Task: estimate the PBEsol result for PbCl2-type ThS2 (Pnma).
Answer: a 7.191 Å, b 4.225 Å and c lattice constant 8.553 Å
Measurements on ThS2 (Pnma) find a = 7.263, b = 4.267, c = 8.617 Å (diffraction, on the paper's own axes).

Task: estimate the revPBE+D3 result for carlinite (dithallium sulfide).
Answer: a 12.303 Å and c lattice constant 18.003 Å
Measurements on Tl2S (R3) find a = 12.12, c = 18.175 Å (carlinite).

Q: What does RPBE give for Ni2MnGa (Fm-3m)?
A: The a is 5.867 Å.
Experimentally, Ni2MnGa (Fm-3m) has a = 5.822 Å (L2_1, high-temperature cubic austenite).

Q: What does r²SCAN0 give for wittichenite BiCu3S3?
A: The a is 6.741 Å, the b is 7.853 Å and the c lattice constant is 10.364 Å.
In the lab, it shows a = 6.716, b = 7.723, c = 10.395 Å (diffraction, on the paper's own axes).